Compound	Space group	Theory	Remark	Result	lab value
SrSnGeSe4	P21	r²SCAN+rVV10	-	calculated least direct gap 1.79 eV	-
triclinic Cl10 Lu6 Pt1	P-1	HSE06	-	calculated least direct gap 1.59 eV	-
Na2ZnSnS4	I-4	HSE06	-	calculated least direct gap 3.13 eV	band gap = 3.1 eV (tetragonal)
rhombohedral Ag1 Sb1 Se2	R-3m	HSE06	-	calculated least direct gap 0.96 eV	-
cubic Cl1 I1 Li2	Fd-3m	HSE06	-	calculated least direct gap 4.53 eV; calculated band gap with spin-orbit coupling 4.22 eV	-
monoclinic B1 Na1 O2	P2_1/c	HSE06	-	calculated least direct gap 6.05 eV	-
rhombohedral Ag1 O3 V1	R3c	HSE06	-	calculated least direct gap 2.92 eV	-
rhombohedral Al6 B19 N5 O30	R3m	HSE06	-	calculated least direct gap 9.00 eV	-
IrGeP	Pmn21	HSE06	-	calculated least direct gap 1.08 eV	-
InBr	Cmcm	HSE06	-	calculated least direct gap 1.58 eV	smallest direct gap = 2.33 eV (2 K, polarised reflection)
monoclinic Cr1 I1 S4 Sb2	C2/m	HSE06	-	calculated least direct gap 1.55 eV	-
B8 MgTe	-	r²SCAN+rVV10	-	calculated least direct gap 2.79 eV	MgTe (zincblende, F-43m): band gap = 3.4 eV (direct, low temperature)
Tl2DyCuTe3	R3m	HSE06	4f levels left out	calculated least direct gap 1.75 eV	-
cubic Cr2 Ga1 Sc1	Fm-3m	HSE06+D3	-	calculated least direct gap 1.89 eV; density 5.76 g/cm³	-
monoclinic Cl2 Zr1	C2/m	HSE06	-	calculated least direct gap 1.02 eV	-
zinc-blende InP	F-43m	r2SCAN	-	calculated least direct gap 1.02 eV	band gap = 1.34 eV (zincblende, 298 K, direct)
tetragonal Cl1 F2 K1	P4/mmm	HSE06	-	calculated least direct gap 4.56 eV; density 2.29 g/cm³; energy above competing phases 56 meV/atom	-
orthorhombic In1 S1	Pbca	r2SCAN	-	calculated least direct gap 2.23 eV	In1 S1 (β, orthorhombic): smallest direct gap = 2.58 eV
NaLi3H4	Cmmm	r²SCANh	-	calculated least direct gap 4.79 eV; density 1.04 g/cm³	-
trigonal Ag3 Cr4 O16 Rb5	P-3m1	HSE06	-	calculated least direct gap 3.67 eV	-
orthorhombic Br1 Cl1	Aem2	r2SCAN	-	calculated least direct gap 2.09 eV	-
monoclinic Cu3 Rb1 S2	C2/m	HSE06	-	calculated least direct gap 1.57 eV; density 4.90 g/cm³; energy above competing phases 65 meV/atom	-
triclinic Al1 Cl6 Hg2 Li1	P1	r²SCAN+rVV10	-	calculated least direct gap 3.55 eV	-
lanarkite-type Pb2MoO5	-	PBEsol	-	calculated least direct gap 2.91 eV	-